Calculated properties

BaGaGeH (P3m1), (11-20) biaxial strain, ε = +4.5% / PBE+D3 / V/N: 23.3 A^3/atom
high quartz (silicon(IV) oxide), (11-20) biaxial strain, ε = +1% / PET-MAD-S 1.6 (machine-learned potential) / E$_{strain}$: 1.775 meV per atom / half-trace of the in-plane stress tensor (compression negative): 2.072 GPa
wurtzite aluminium antimonide, (0001) biaxial strain, ε = -0.75% / MACE-MPA-0+D3(BJ) (machine-learned potential) / V/N: 28.7 A^3/atom; vs measured: unstrained AlSb (F-43m): volume = 28.86 Å³/atom (diffraction)
CdHgZn2S4 (P3m1), -3% biaxial strain in the (0001) plane / GGA-PBE / CBM effective mass: 0.10 m₀